We ran PET-OMat-S (machine-learned potential) on PbSnSTe (space group Amm2, orthorhombic) (remark: doubtful: it includes the strain energy of another functional's geometry) and found that its E_form is -0.30 eV/atom. When BaCa₂Sb₂ (space group Cmc2₁, orthorhombic) is calculated with MACE-MPA-0 (machine-learned potential), the Voigt–Reuss–Hill shear modulus is 17.87 GPa and the E_Hill is 45.04 GPa. When silicon(IV) sulfide (space group P4₂/nmc, tetragonal) is calculated with DFT (LDA), the mean atomic volume is 19.8 Å^3/atom. Experimentally, SiS2 (I-42d) has a volume of 21.34 Å³/atom (diffraction). We ran DFT (PBEsol) on a 2D slab of Zr₂WSnSe₈ and found that its average nearest-neighbor distance ⟨d_NN⟩ is 2.592 Å, its vertical height h between the lowest and highest atoms is 3.282 Å, its cell parameter a is 6.350 Å, its lattice parameter b is 7.597 Å and its mean Sn-site bond distance (CN = 6) is 2.777 Å. We ran DFT (PBEsol) on BiSc₂InN₄ (space group P4/mmm, tetragonal) and found that its E_form is -0.67 eV/atom. When 3C-SiC (space group F-43m) is calculated with DFT (PBEsol), the E_form is -0.27 eV/atom. When it is measured, the formation enthalpy is -62.7 kJ/mol (3C, 298 K). We ran DFT (PBEsol) on Ga₃Al₃N₅P (space group Cm, monoclinic) and found that its DOS near E_F (about ±0.4 eV) is 0.020 states/eV per atom. We ran DFT (PBEsol) on α-sodium cobalt oxide (ε_[0001] = -4.5%, uniaxial) (remark: without LO-TO splitting) and found that its top zone-centre optical mode is 588 cm⁻¹. In the lab, unstrained NaCoO2 (R-3m) shows a highest zone-centre phonon of 586 cm⁻¹ (powder, Raman scattering). When ordered SnS₁.₅Se₀.₅ (space group P3m1, trigonal) (biaxial ε_∥ = +3%, (11-20) plane) is calculated with PBE+D3(BJ), the mean atomic volume is 24.6 Å^3/atom. We ran DFT (PBEsol) on RuCoNiSi6 (space group P3m1) (at 5 GPa) and found that its computed energy band gap is 0.00 eV. When Ga2TeSe (space group P3m1) is calculated with r2SCAN+D3(BJ), the directional harmonic mean hole mass ⟨1/m_h*⟩⁻¹ is 0.283 m₀, the Voigt–Reuss–Hill shear modulus is 17.84 GPa, the E_Hill is 43.61 GPa, the elastic stiffness coefficient c11 is 89.75 GPa and the elastic stiffness coefficient c12 is 22.78 GPa. We ran MACE-MPA-0 (machine-learned potential) on Mg₂CdZn₃O₆ (space group P3m1, trigonal) (biaxial ε_∥ = +1%, (0001) plane) and found that its mean atomic volume is 13.1 Å^3/atom. We ran DFT (r2SCAN) on hcp Pd (space group P63/mmc) and found that its frequency of the lowest Γ-point optical mode (negative values denote imaginary frequencies) is 62.46 cm⁻¹. When GaAlNAs (space group P3m1, trigonal) is calculated with PW91, the E_form is -0.34 eV/atom. We ran AM05 on cubic barium metatitanate (space group Pm-3m, cubic) (ε_[110] = -3.6%, uniaxial) and found that its effective mass of electrons is 0.54 m₀. Measurements on unstrained BaTiO3 (phase not stated) find an electron mass of 10 m_e (smallest effective mass, slightly oxygen-deficient). When a 2D slab of GeYSbTe₄ is calculated with DFT (PBE) (remark: doubtful: the gap is so narrow that the bands may be crossed or inverted), the computed smallest direct gap is 0.096 eV. We ran DFT (PBEsol) on LaAgSb₂ (space group P4/nmm, tetragonal) (biaxial ε_∥ = +1.2%, (100) plane) and found that its mean atomic volume is 25.9 Å^3/atom. When InGaAsSb (space group Pmm2) (+2.4% biaxial strain in the (001) plane, other dimensions held) is calculated with PET-MAD-S 1.6 (machine-learned potential), the energy difference ΔE with respect to the unstrained lattice is 11.15 meV per atom and the mean biaxial stress (tension positive) is 2.474 GPa. When ordered Ga₀.₇₅In₀.₁₂₅Al₀.₁₂₅N (space group P-42m, tetragonal) (biaxial ε_∥ = +0.5%, (001) plane) is calculated with DFT (PBEsol), the mean atomic volume is 11.8 Å^3/atom. We ran DFT (PBE) on LiTl2InF6 (space group Fm-3m) (-1% uniaxial strain along [001]) and found that its mass per unit volume is 6.792 g/cm^3, its average nearest-neighbor distance ⟨d_NN⟩ is 2.300 Å, its shortest In–neighbor distance in the first coordination shell is 2.118 Å, its longest In–neighbour distance in the first coordination sphere is 2.119 Å and its mean strain normal to the load axis is 0.471 %. When ordered TlCdCl₁.₅I₁.₅ (space group P-4m2, tetragonal) is calculated with DFT (PBE), the E_form is -0.83 eV/atom. We ran hybrid DFT (HSE06) on ScHf₂TaO₈ (space group I-4, tetragonal) and found that its computed energy band gap is 5.29 eV. When Ru₂FeBi (space group Fm-3m, cubic) (lattice parameters set to Ru₂FeSn values) is calculated with DFT (r2SCAN), the DOS near E_F (about ±0.2 eV) is 0.505 states/eV per atom, the average Fermi velocity is 2.951 10⁵ m/s, the spin polarization ratio near the Fermi energy is -42.43 % and the highest spin magnetic moment among all atomic sites is 3.314 μ_B. When YAlN2 (space group C2/m) is calculated with DFT (PBEsol), the bulk modulus B is 129 GPa. When L12 PtFe₃ is calculated with rVV10, the net magnetization is 2.11 Bohr magnetons per atom. Experiment gives PtFe3 (Pm-3m) a saturation moment per atom of 2.15 μB. When SnReO₅ (space group I4mm, tetragonal) (P = 1.5 GPa) is calculated with DFT (PBE), the mean atomic volume is 17.7 Å^3/atom. When GeSi₁₁ (space group Cm, monoclinic) is calculated with GW (G0W0 from PBEsol), the computed smallest direct gap is 1.535 eV. We ran PW91 on ordered Cd₀.₇₅Zn₀.₂₅Se (space group P3m1, trigonal) (ε_[11-20] = +1.5%, uniaxial) and found that its effective mass of electrons is 0.07 m₀. We ran SevenNet-0 (machine-learned potential) on Ga₂NP (space group P3m1, trigonal) (remark: without LO-TO splitting) and found that its top zone-centre optical mode is 448 cm⁻¹. We ran DFT (PBEsol) on NiAl₂ (space group I4/mmm, tetragonal) and found that its mean atomic volume is 13.1 Å^3/atom. We ran DFT (PBE) on CoNbMo2O10 (space group P4mm) (remark: doubtful) and found that its mean atomic volume is 14.5 Å^3/atom. When GeSn2N4 (space group P21/m) (+3.6% shear strain between [100] and [010]) is calculated with DFT (PBEsol), the effective mass of electrons is 0.13 m₀.